L10 PdFe, at 1.5 GPa
functional: r2SCAN meta-GGA
net magnetic moment μ: 1.75 μ_B/atom
experiment: PdFe (alloy, Fm-3m) at ambient pressure: saturation moment per atom 1.685 μB (magnetic induction)